CrMo8W (P-1) / BEEF-vdW / electronic density of states near the Fermi level (within about 0.2 eV) 0.680 states/eV per atom
Nb4CN3 (Pm) / MACE-MPA-0 (machine-learned potential) / volume per atom 12.1 A^3/atom
Al3B8Sc (P6/mmm) / SCAN (remark: doubtful: it includes the strain energy of another functional's geometry) / E_form -0.25 eV/atom
LaNi2B2 (C2/c) / MACE-MPA-0 (machine-learned potential) / GH 48.35 GPa / Hill Young's modulus EH 127.3 GPa / Poisson's ratio (Hill) 0.317 / longitudinal wave speed cL in a polycrystal 5.061 km s⁻¹ / transverse sound velocity vt of the polycrystalline aggregate 2.621 km s⁻¹ / Debye temperature derived from elastic moduli 370.4 K
FePt4Ni4 (I4/mmm) / PBEsol / incompressibility 248 GPa
BiTeBr (P21/m) / rVV10 (remark: doubtful: it relaxed to a cell whose proportions differ from the given one's by over 8%) / calculated band-gap energy 1.07 eV [experiment: BiTeBr (polar trigonal layered, P3m1): band gap 0.6 eV (optical spectroscopy)]
CuHfMoZr (F-43m), keeping the HfZrMoIr lattice / HSE06 / electronic density of states near the Fermi level (within about 0.2 eV) 0.578 states/eV per atom / mean carrier speed at the Fermi energy 4.739 10⁵ m/s
GaNaO8Se2 (C2/m) / LDA / E_form -1.38 eV/atom
Li2SrTe2 (I4/mmm) / PET-OMAD-S (machine-learned potential) / incompressibility 33 GPa
Hf3InN (Cmcm) / HSE12 / calculated band-gap energy 0.00 eV
Br2Cd2Cl4KRb (I4/mmm) / PET-MAD-S 1.6 (machine-learned potential) / E_form -1.65 eV/atom
O5Sc2Sr3Te (P4/mmm) / M11-L / median energy of optical excitations 6.812 eV
B2NP (Pmc21), -3.6% equibiaxial strain in (100) / HSE06 / calculated minimum direct band gap 1.507 eV
AlCaPt (P4/nmm) / WC / calculated band-gap energy 0.00 eV
TiAuZnGa (Pmmm) / r2SCAN / a 3.894 Å / length of lattice vector b 3.910 Å / length of lattice vector c 4.106 Å / density ρ 10.09 g/cc / mean nearest-neighbour (NN) spacing 2.759 Å
Ge2TaV2W (P4mm) / PET-MAD-S 1.6 (machine-learned potential) / volume per atom 14.7 A^3/atom